compound  space group  case  theory  remark  cell volume per atom [Å³/atom]  lab value
SnTi3C2Se2  P3m1, No. 156  at 6 GPa  GGA-PBEsol  -  14.1  -
V3Cr4  R-3, No. 148  +0.5% uniaxial strain along [0001]  GGA-PBEsol  -  11.8  -
MgInVCl6  P312, No. 149  -  GGA-PBEsol  -  25.6  -
Nb5Ru  P4/mmm, No. 123  -  MACE-MPA-0 (machine-learned potential)  -  17.4  -
ZrPtAl  P-62m  -2% uniaxial strain along [1-100]  CHGNet 0.3.0 (machine-learned potential)  -  17.9  -
Cu2SnTe3  Imm2, No. 44  +1% biaxial strain in the (010) plane  HISS  -  29.1  -
Nb2SSeTe2  P3m1, No. 156  P3m1 order with 10% unlike pairs  rVV10  -  24.8  -
C6H22F4N2Sn  P-1, No. 2  -  rVV10  -  8.4  -
Li2CdSiSe3Te  Cm, No. 8  -  GGA-PBEsol  -  25.0  -
TiSiP  P4/nmm, No. 129  -  LDA  -  14.1  -
In2HfSiO7  Cm, No. 8  -  GGA-PBEsol  -  13.5  -
NbVO5  P4/nmm  -  GGA-PBEsol  -  13.3  -
Ru5Al3  Cmmm, No. 65  -  r²SCAN  not the ground state  13.6  -
HfCrCN  P3m1, No. 156  -  MACE-MPA-0 (machine-learned potential)  not the ground state  10.6  -
InBiS2  R-3m, No. 166  -  MACE-MPA-0 (machine-learned potential)  -  26.0  -
B2PAs  Cm, No. 8  -  PET-OMat-S (machine-learned potential)  -  12.9  -
Ba2Ga3Al4Ge  P-4m2, No. 115  -  PET-MAD-S 1.6 (machine-learned potential)  -  22.7  -
Fe4Pt3Mn  Pmmm, No. 47  -  PET-OMat-S (machine-learned potential)  -  13.1  -
Zr2TaTe6  C2/m  -  rev-vdW-DF2  -  28.6  -
Sc2Ag2Cu2CdIn  P-4m2  -  HSE  -  17.9  -
Ba2Pd4Zn3Ga  P-4m2, No. 115  -  GGA-PBEsol  -  20.4  -
Au7In2Ga2  C2/m, No. 12  at 5 GPa  HSE  -  19.0  -
Co6PdNi5  Immm, No. 71  -  MACE-MPA-0 (machine-learned potential)  -  11.4  -
CdMnSe2  Cm  -  MACE-MPA-0+D3(BJ) (machine-learned potential)  -  26.9  -
TiCoNi2Ge2  P4mm, No. 99  -  HISS  -  13.7  -
ZnZrO3  I4/mcm  -  GGA-PBEsol  -  12.2  -
Ca3ScNSb2  Immm  -0.5% uniaxial strain along [010]  BEEF-vdW  -  24.8  -
BaAg2Ge2  I4/mmm  -  GGA-PBEsol  -  22.1  volume 22.42 Å³/atom (diffraction)
r-TiAl2  -  -  EAM (force field)  -  17.1  TiAl2 (Cmmm): volume 16.09 Å³/atom (diffraction)
Sc2W2BC2  P1, No. 1  -  SevenNet-l3i5 (machine-learned potential)  -  13.5  -
wurtzstannite Cu2ZnSiSe4  -  +1% biaxial strain in the (010) plane  r²SCAN  -  21.4  -
C10H10Cl2HgN6O2  P-1, No. 2  -  HSE06+D3  -  11.3  volume 11.54 Å³/atom (298 K, diffraction)